IrSi3As3 (Cm): calculated and measured properties

Direct gap: calculated: r2SCAN 1.69 eV; HSE06 2.06 eV | lab: 1.55 eV (smallest direct gap, powder, diffuse reflectance)
Band gap: calculated: r2SCAN 1.18 eV; HSE06 1.56 eV; r²SCAN+rVV10 1.18 eV | lab: 1.2 eV (powder, diffuse reflectance)